Calculated properties

compound	symmetry	case	theory	remark	result	lab value
Sc4O5	I4/m	-	MACE-MPA-0 (machine-learned potential)	-	formation enthalpy -3.3 eV atom⁻¹	-
RhCo₃	P4/mmm	-	PBEsol+DMFT	-	largest screened d-shell local moment in the paramagnetic phase 0.794 μB; maximum equal-time d-shell moment 1.646 μB; QP mass enhancement 2.173	-
NbVC	P3m1	sulfur substituting for carbon (S_{C}) (next to 6 V), 1 of 12 replaced	DFT (PBEsol)	-	average DOS within approximately ±0.4 eV of the Fermi level 0.626 states/eV per atom	-
SrPuO₄	R3̄m	sulfur substituting for oxygen (S_{O}) (4-fold site), 1 of 16 replaced	r²SCAN+SOC	-	total spin magnetic moment of the cell 7.732 μB; max. atomic spin moment ms 2.623 μB; maximum absolute local orbital moment 1.733 μB	-
AgAuSn	F4̄3m	neutral gold-on-tin antisite (Au_{Sn}), 24-atom simulation cell, with respect to the elemental phases	HSE06 hybrid DFT	doubtful: it includes the strain energy of another functional's geometry	formation energy 1.0 eV	-
FePd₂Au	P4/mmm	(110) surface, film 3.9 angstroms in thickness	HSE12s	-	vacuum work function 4.9 eV	-
Cu₂GaAsSe₄	I4̄2m	(100) surface, film 5.7 angstroms in thickness	PET-OMat-S (machine-learned potential)	-	surface formation energy 0.5 J/m²	-
ScCu4Al	F-43m	Sn substituting for Al, 1 in 4	r2SCAN meta-GGA	-	average DOS within approximately ±0.4 eV of the Fermi level 0.259 states/eV per atom	-
Rh₃Pt₇	C2/m	-	DFT (PBEsol)	without LO-TO splitting	highest-frequency Γ mode without LO–TO splitting 214 cm-1	-
MgPtAgGa	F4̄3m	indium substituting for magnesium (In_{Mg}), 1 of 8 replaced	HSE06 hybrid DFT	-	average DOS within approximately ±0.4 eV of the Fermi level 0.275 states/eV per atom	-
theta-Al₂O₃	-	(100) surface, film 5.7 angstroms in thickness	DFT-LDA	-	E_vac − E_VBM 7.2 eV	-
kesterite Cu₂ZnSnSe₄	I4̄	nickel substituting for copper (Ni_{Cu}) (site 1 of 2), 1 of 8 replaced	HSE06 hybrid DFT	-	calculated largest energy gap near the Fermi level 0.581 eV; calculated ε(lowest unoccupied) − ε(highest occupied) 0.581 eV; total spin magnetic moment of the cell 1 μB; max. atomic spin moment ms 0.946 μB	undoped Cu2ZnSnSe4 (tetragonal (kesterite or stannite), I-4): band gap 0.93 eV (300 K, spectroscopic ellipsometry)
Zr₂TaRh	P4/mmm	(110) surface, film 4.6 angstroms in thickness	r2SCAN meta-GGA	-	mean nearest-neighbor separation 2.685 Å; film thickness measured between the outermost atomic centers 2.533 Å; smallest interatomic separation 2.662 Å	-
Nb₆O	C2/m	nitrogen substituting for oxygen (N_{O}), 1 of 4 replaced	SevenNet-0 (machine-learned potential)	-	energy of substitution 0.2 eV	-
Y₃PtIn₅	P31m	germanium substituting for indium (Ge_{In}) (9-fold site), 1 of 15 replaced	r2SCAN meta-GGA	-	a 7.458 Å; c 4.428 Å; average distance from the impurity site to the 9 nearest atoms 3.043 Å; change in average atomic volume -1.407 %	-
Sc₂SiO₅	I4₁/amd	-	r²SCANh	-	calculated energy gap 4.2 eV	-
CsPdTe	C2/m	-	SevenNet-0 (machine-learned potential)	without LO-TO splitting	highest-frequency Γ mode without LO–TO splitting 189 cm-1	-
tetragonal H₄NI	-	tellurium substituting for iodine (Te_{I}), 1 of 8 replaced	mBEEF	-	total spin magnetic moment of the cell 1.002 μB; max. atomic spin moment ms 0.448 μB	-
Na₃AuO₂	P4₂/mnm	(100) surface, film 9.7 angstroms in thickness	r²SCAN+D3(BJ)-ATM	-	E_vac − E_VBM 3.6 eV	-
ordered W₀.₅Mo₀.₅S₂	Pc	freestanding sheet, 2-layer slab	HSE06+D3	-	mean nearest-neighbor separation 2.385 Å; height difference Δz between the highest and lowest atoms 9.428 Å; average spacing between adjacent layers 6.322 Å	-
Ba2CaTaO6	C2/m	(010) surface, 11.9 Å film	SevenNet-l3i5 (machine-learned potential)	-	surface formation energy 0.9 J/m²	-
Ca2Pd2Al4SiGe	Amm2	-	rMS-RPBEl	-	calculated energy gap 0.0 eV	-
ordered BeCd₀.₂₅Zn₀.₇₅Te₂	P3m1	bismuth substituting for zinc (Bi_{Zn}) (site 2 of 3), 11.1% Bi doping	r2SCAN meta-GGA	-	a 4.195 Å; c 28.27 Å; average distance from the impurity site to the 4 nearest atoms 3.012 Å; change in average atomic volume 2.241 %	-
CaPdZn11	P-1	-	HSE06 hybrid DFT	-	average DOS within approximately ±0.4 eV of the Fermi level 0.286 states/eV per atom	-
Sc₂SbAsO₆	Pm	-	r2SCAN meta-GGA	-	atomic volume 15 Å³/atom	-
BaScAuS₃	P2₁/m	neutral sulfur monovacancy (V_{S}) (next to 1 Au and 2 Sc), 48-atom supercell	HSE06 hybrid DFT	-	calculated largest energy gap near the Fermi level 1.811 eV; calculated ε(lowest unoccupied) − ε(highest occupied) 1.811 eV	-
ordered Sn₀.₅Si₃Ge₂.₅C	R3m	lead substituting for silicon (Pb_{Si}) (site 5 of 6), 1 of 18 replaced	HSE06 hybrid DFT	-	average DOS within approximately ±0.4 eV of the Fermi level 0.038 states/eV per atom	-
LuPb₂	I4/mmm	(100) surface, film 11.5 angstroms in thickness	LDA (VWN)	doubtful: it includes the strain energy of another functional's geometry	surface formation energy 0.9 J/m²	-
kesterite-type Cu₂ZnSnS₄	-	calcium substituting for tin (Ca_{Sn}), 1 of 4 replaced	HSE06 hybrid DFT	-	calculated largest energy gap near the Fermi level 1.211 eV; calculated ε(lowest unoccupied) − ε(highest occupied) 0.000 eV	-
Hf₆FeNi	I4/mmm	(100) surface, film 4.5 angstroms in thickness	HSE06 hybrid DFT	-	average DOS within approximately ±0.2 eV of the Fermi level 0.856 states/eV per atom	-
PtPd₂Te₄Se₂	Cm	-	DFT-LDA	doubtful: the average over energy may be far from the value at the Fermi level itself, and can even change the other way	average DOS within approximately ±0.4 eV of the Fermi level 0.418 states/eV per atom	-
HfSe3	P21/m	B substituting for Se (site 3 of 3), 1 in 24	SOGGA11	-	calculated ε(lowest unoccupied) − ε(highest occupied) 0.000 eV	-